First-principles data

crystal	symmetry	system	method	remark	result	lab value
orthorhombic Na2CuO2(010) surface	Immm	9.1 Å thick film	PET-OMat-S (machine-learned potential)	-	surface energy 0.54 J/m2	-
tetragonal Hg2MgS2Se(100) surface	I-4m2	8.4 Å thick film	HSE03	-	calculated smallest direct gap 1.720 eV	-
orthorhombic ordered Sn0.5Ge0.5	Pmm2	-	SCAN	-	density of states within about 0.2 eV of the Fermi level 0.089 states/eV per atom	-
rhombohedral iron palladium	R-3m	-	PBE	-	density of states within about 0.4 eV of the Fermi level 0.954 states/eV per atom; spin polarisation near the Fermi level -66.86 %; largest spin moment on one atom 2.959 μB	FePd (P4/mmm): ordered moment = 3.01 μB (for Fe, extrapolated from room temperature to 0 K, by neutron diffraction)
CdI2-type iron(II) bromide	-	sheet, 4-layer stack	LDA (VWN)	-	density of states within about 0.2 eV of the Fermi level 1.013 states/eV per atom; spin polarisation near the Fermi level -100 %; largest spin moment on one atom 3.452 μB	-
orthorhombic ordered NiGe0.5Si0.5(010) surface	Pmc21	17.2 Å thick film	PBE	-	surface energy 1.92 J/m2	-
orthorhombic ordered Sc0.5Al0.5N	Pna21	neutral Al-site vacancy (VAl), supercell size: 32 atoms	LDA	-	net spin moment of the cell 3 μB; largest spin moment on one atom 0.671 μB	-
orthorhombic indium monoselenide(010) surface	Pnnm	22.2 Å thick film	SCAN	doubtful: it includes the strain energy of another functional's geometry	surface energy 0.79 J/m2	-
monoclinic W2MoGeSi5(010) surface	Cm	9.1 Å thick film	PET-OMAD-S (machine-learned potential)	-	surface energy 2.09 J/m2	-
trigonal ordered NiSe0.5S0.5	P3m1	P incorporated on the S sublattice (PS), sublattice concentration 1/9	MACE-MPA-0 (machine-learned potential)	-	substitution energy -0.41 eV	-
In5Sn	R32	neutral O interstitial, under +2% of biaxial strain in the (0001) plane, 24-atom cell	PBEsol	-	largest shift of a host atom 0.234 Å	-
SnSb2Se2Te2	-	sheet	PBE	doubtful	electron affinity 4.77 eV	-